Calculated properties

With r2SCAN+D3(BJ), we obtain for InGa₇ (I4/mmm) a density of states within about 0.4 eV of the Fermi energy of 0.373 states/eV per atom.
Calculations on a freestanding sheet of Ge₂SeTe (Pmc2₁) (N = 2 layers) with HSE06 (remark: doubtful: the cells may differ in a second way, such as a distortion that only some of them made, so their differences needn't come from the stated change) yield an E_vac − E_CBM of 3.4 eV.
Calculations on ZrPt₂Se₄Te₂ (P3m1) with r2SCAN+D3(BJ) yield a unit-cell edge length a of 3.820 angstrom and a c of 16.97 angstrom.
With HISS, we obtain for a slab model of the (110) surface of RbK₄F₅ (roughly 11 Å in thickness, a {321} face of the cubic parent, outermost potassium substituted with thallium) a computed minimum direct band gap of 6.299 eV.
Calculations on ScRhPtZn (F-43m) with r2SCAN yield a density of states within about 0.4 eV of the Fermi energy of 0.413 states/eV per atom.
Calculations on BaCaRh₆Ge₄ (P6/mmm) with SCAN (remark: doubtful: it includes the strain energy of another functional's geometry) yield an excess enthalpy over a mechanical mixture of P6/mmm BaRh₃Ge₂ and P6/mmm CaRh₃Ge₂ of 14.36 meV per atom.
Calculations on zirconium at the titanium position (Zr_Ti) (site 2 of 2) in Al₄Ti₃C₆ (R-3m) (substitution level 1/12) with HSE06 yield a substitution energy of -0.1 eV.
Calculations on fluorine at the oxygen position (F_O) in BaRuO₃ (P6₃mc) (8.33% F doping) with PBEsol yield a density of states within about 0.4 eV of the Fermi energy of 0.552 states/eV per atom.
With MACE-MPA-0 (machine-learned potential), we obtain for silver at the aluminum position (Ag_Al) (site 3 of 3) in RuAl₆ (Cmcm) (substitution level 1/24) a substitution energy of 0.4 eV.
With r2SCAN, we obtain for CsTaCl6 (C2/m) a m_e* of 1.75 m_0.
With PET-MAD-S 1.6 (machine-learned potential), we obtain for the (11-20) surface plane of CaIn₂ (P6₃/mmc) (film thickness 4.9 Å) an E_surf of 0.8 J/m².
With r2SCAN, we obtain for Ag₂GaBS₄ (I-4) a m_e* of 0.22 m_0.
Calculations on a freestanding sheet of ZrSe₂Cl₂ (C2/m) (1L nanosheet) with r2SCAN+D3(BJ) yield a VBM depth below vacuum of 6.2 eV.
Calculations on tellurium at the bromine position (Te_Br) in NbOCl₂Br (C2) (substitution level 1/6) with r2SCAN+D3(BJ) yield a unit-cell edge length a of 12.77 angstrom, a unit-cell edge length b of 3.887 angstrom, a c of 11.11 angstrom, an average distance from the impurity site to its closest neighbour of 2.670 angstrom and a relative variation of the volume per atom of 1.546 %.
With PET-OMat-S (machine-learned potential), we obtain for Br substituting for Te in Li2PdTeO6 (R3) (1 in 4) a substitution energy of 6.3 eV.
With r2SCAN+SOC, we obtain for a neutral N vacancy (next to 3 Nb and 3 Zr) in HfZrNbN3 (P-6m2) (48-atom cell) a density of states within about 0.4 eV of the Fermi energy of 0.285 states/eV per atom.
Calculations on Y₈FeSb₃Te₄ (R-3m) with SevenNet-l3i5 (machine-learned potential) yield a formation energy of -1.1 eV atom⁻¹.
When Al0.8Ga0.2Sb (alloy, F-43m) is measured, the band gap is 1.49 eV (300 K, cast ingot, p-type 8.6e17 to 2.8e18 cm-3, optical). With HSE03, we obtain for the (100) surface plane of GaAl₄Sb₅ (I-4m2) (film thickness 4.4 Å) a computed minimum direct band gap of 1.801 eV.
Calculations on the (11-20) surface of Au3Zn (P-6m2) (4.4 Å film) with HSEsol yield a computed bandgap of 0.0 eV.
With r2SCAN, we obtain for a neutral Ca vacancy in Ca4Mg (I4/m) (25-atom cell) a mean outward displacement of first-shell atoms from the defect site of -0.150 angstrom and a largest host-atom relaxation distance of 0.748 angstrom.
When BeGeN2 (Pmc21) is measured, the band gap is 4.9 eV (powder, diffuse reflectance). Calculations on chalcopyrite BeGeN₂ with r2SCAN yield a computed minimum direct band gap of 3.848 eV.
Calculations on the (110) surface plane of KAgC₂ (P4/mmm) (film thickness 6.0 Å) with HSE06 yield an E_vac − E_CBM of 2.0 eV.
Calculations on the (11-20) surface plane of BaCo₂F₆ (P-31m) (film thickness 10.6 Å) with r2SCAN+rVV10 yield a net magnetic moment μ of 0.7 Bohr magnetons per atom.
Calculations on a sheet of SnZnSSe with HSE06 yield a computed widest DOS gap near the Fermi level E_F of 2.522 eV and a computed gap between the highest occupied and lowest unoccupied levels of 2.522 eV.